{"formula": "CN₂Nb₃", "sg": "P-6m2, No. 187", "xc": "MACE-MPA-0 (machine-learned potential)", "B0 [GPa]": 336}
{"formula": "1T-HfS₂", "sg": "P-3m1, No. 164", "case": "freestanding sheet, 3 layers", "xc": "GLLB-SC", "remark": "doubtful: the result may have an error that comes from the set-up or the analysis", "average electron effective mass [m_0]": 0.44}
{"formula": "Ga₃InO₆", "sg": "R3, No. 146", "xc": "PBE+D3(BJ)", "theoretical largest Eg near the Fermi energy [eV]": 2.202, "theoretical energy separation between the highest filled and lowest empty states [eV]": 2.202, "lab value": "(In0.25Ga0.75)2O3 (alloy): band gap = 4.55 eV (PLD film)"}
{"formula": "CsRbTiF6", "sg": "P3m1", "xc": "PET-MAD-S 1.6+D3(BJ) (machine-learned potential)", "B0 [GPa]": 32}
{"formula": "HfO₈TiZr₂", "sg": "I-4, No. 82", "case": "neutral missing Zr atom (4-fold site), 24-atom cell", "xc": "DFT-PBEsol", "mean outward relaxation of the nearest neighbours around the defect [Å]": 0.438, "maximum displacement of a host atom from its unrelaxed position [Å]": 1.254}
{"formula": "NbPS(001)", "sg": "Immm, No. 71", "case": "12.0 Å film", "xc": "DFT-PBE", "average DOS within approximately ±0.2 eV of the Fermi level [states/eV per atom]": 0.316}
{"formula": "O₂SSeTh₂", "sg": "P4mm, No. 99", "xc": "DFT-r2SCAN", "cell volume per atom [Å3/atom]": 18.6}
{"formula": "CHf₂N₂Zr", "sg": "I4/mmm, No. 139", "xc": "MACE-MPA-0 (machine-learned potential)", "lowest zone-center optical phonon frequency (negative if imaginary) [cm⁻¹]": 106.1}
{"formula": "wurtzite GaP(11-20)", "sg": "P6₃mc, No. 186", "case": "7.8 Å film", "xc": "GLLB-SC", "theoretical bandgap [eV]": 2.95, "lab value": "GaP (P63mc): band gap = 2.19 eV (nanostructure, film, 10 K, photoluminescence excitation)"}
{"formula": "wurtzite AlP(11-20)", "sg": "P6₃mc, No. 186", "case": "9.6 Å film", "xc": "DFT-PBEsol", "theoretical bandgap [eV]": 1.80, "lab value": "bulk AlP (cubic, F-43m): band gap = 2.42 eV"}
{"formula": "HfO₄Ti", "sg": "I-4m2, No. 119", "case": "Nb incorporated on the Ti sublattice, 1 in 5", "xc": "DFT-PBE", "remark": "doubtful", "net spin magnetisation per cell [Bohr magnetons]": 0.111, "highest spin moment of any atom [Bohr magnetons]": 0.030}
{"formula": "GeSiO4", "sg": "P21/c", "case": "(001) surface, 9.4 Å film", "xc": "DFT-PBEsol", "VBM depth below vacuum [eV]": 7.13}